Computed values

1. Sr₂Ce₂O₅ (Pbam, no. 55): HSE calculated band gap 2.02 eV
2. Ta₃V₁₄S₃₂ (P3̄m1, no. 164): HSE calculated band gap 0.14 eV
3. Rb2SrO2 (Pbcn): HSE calculated band gap 2.95 eV
4. LaFe₈Sc₁₅S₃₂ (R3̄m, no. 166): HSE calculated band gap 1.88 eV
5. Cu₄In₃AlSe₈ (P1, no. 1): HSE calculated band gap 1.11 eV [experimental value: CuIn0.75Al0.25Se2 (alloy, I-42d): band gap = 1.25 eV (film, long-wavelength edge of solar-cell quantum efficiency)]
6. BeZnSi2As4 (P2221): HSE calculated band gap 1.59 eV
7. VMoO5 (Pnma): r²SCAN calculated band gap 0.75 eV [experimental value: VMoO5 (P4/n): optical gap = 0.9 eV (direct allowed extrapolation, lower of two edges, photoacoustic spectroscopy)]
8. BaAg2GeS4 (I-42m): an optimally tuned hybrid with spin-orbit coupling calculated band gap 2.06 eV [experimental value: band gap = 2.02 eV (powder, UV-Vis-NIR diffuse reflectance)]
9. Co₁₈Au₂₀Ge₃ (I4/mmm, no. 139): r²SCAN calculated band gap 0.00 eV
10. As₂Te₃ (P2₁/c, no. 14): r2SCAN+D4 calculated band gap 0.85 eV [experimental value: band gap = 1.0 eV]
11. InGa₃Sb₃As (R3m, no. 160): HSE calculated band gap 0.61 eV
12. Cu₂CdSiO₄ (I4̄2m, no. 121): HSE calculated band gap 0.50 eV